Computed values

CSi₃ (#8) / DFT-PBEsol / volume 14.9 Å3/atom
PrHg₂ (#191) / PET-OMat-S (machine-learned potential) (remark: not the ground state; doubtful: it relaxed to a cell whose proportions differ from the given one's by over 8%) / volume 26.4 Å3/atom
PbSiC₂ (#115) / DFT-PBEsol / volume 13.7 Å3/atom
CdZn₄Te₅ (#119) / bond-order (force field) / volume 28.6 Å3/atom
elemental sodium (Na) (#229) / DFT-PBEsol / volume 36.3 Å3/atom; vs experimental value: volume 37.98 Å³/atom (78 K, diffraction)
Sr₄HfTiNb₂O₁₂ (#139) / DFT-PBEsol / volume 12.9 Å3/atom
rock-salt zinc(II) oxide / PW91 / volume 10.1 Å3/atom; vs experimental value: ZnO (P63mc): volume 11.90 Å³/atom (293 K, diffraction)
GaAl₂N₃ (#8) / DFT-PBE / volume 11.0 Å3/atom
Yb4S3O (Pm-3m) / DFT-PBE (remark: doubtful) / volume 20.0 Å3/atom
HfZr₂TiO₈ (#82) / CHGNet 0.3.0+D3(BJ) (machine-learned potential) / volume 11.1 Å3/atom
iron sesquioxide (Fe₂O₃) (#167) / rigid-ion Morse (force field) / volume 9.5 Å3/atom; vs experimental value: Fe2O3 (C2/c): volume 10.07 Å³/atom (293 K, diffraction)
Cu3O4 (Fd-3m) / SevenNet-0 (machine-learned potential) / volume 10.3 Å3/atom